- LaRu₂SiAs in I4mm, tetragonal, (001) biaxial strain, ε = -0.5%: r²SCAN volume 18 Å³ per atom
- Al₃P₂As in Imm2, orthorhombic, external pressure of 2 GPa: HSE computed smallest direct gap 2.252 eV
- ZnS in P3m1, trigonal, +2% equibiaxial strain in (10-10), other strain components zero: r²SCAN lowest optical phonon at the zone centre (negative if imaginary) 27.89 cm⁻¹
- ZrTaAlC in P6₃mc, hexagonal, keeping the TiTaAlC lattice: GGA-PBEsol resistivity at 300 K 12 μΩ cm
- Mg₃BN₃ in P6₃/mmc, hexagonal, external pressure of 4 GPa: r²SCAN volume 12 Å³ per atom [experiment: Mg3BN3 (P63/mmc) at ambient pressure: volume = 12.46 Å³/atom (diffraction)]
- CaTiF₆ in Fm-3m, cubic: HSEsol (remark: without LO-TO splitting) top optical phonon 672 cm⁻¹
- ZrPtSe2Te2 in Pm: rVV10 density of states within about 0.4 eV of the Fermi level 0.240 states/eV per atom
- SrAgBi in P6₃mc, hexagonal, keeping the CaAgBi lattice: WC lowest optical phonon at the zone centre (negative if imaginary) 69.60 cm⁻¹
- Cd₃ZnSeTe₃ in R3m, rhombohedral: HSE energy of formation -0.6 eV per atom
- Cs₂LaBiSe₄ in P2/m, monoclinic: PET-OMat-S (machine-learned potential) energy of formation -1.3 eV per atom
- Ba₅Sb₂OS in P4/mmm, tetragonal: GGA-PBEsol computed band gap 0.5 eV
- ZrFeRhGa in F-43m, cubic: PBEsol+DMFT largest lasting moment of a d shell in the paramagnet 0.199 μB, largest instantaneous moment of a d shell 1.726 μB, mass enhancement of the quasiparticles 1.474
- ZnSnO3 in Amm2: GGA-PBEsol mean electron mass 0.23 electron masses
- MgCd₄S₅ in R3m, rhombohedral, -3.6% equibiaxial strain in (11-20), other strain components zero: r²SCAN energy relative to the unstrained cell 28.85 meV/atom, mean in-plane stress, positive in tension -5.524 GPa
- ZnIn₂SiN₄ in I-42m, tetragonal: GGA-PBEsol lowest optical phonon at the zone centre (negative if imaginary) 141.2 cm⁻¹
- Be₂Cd₂STe₃ in Pmm2, orthorhombic: GGA-PBEsol mean electron mass 0.16 electron masses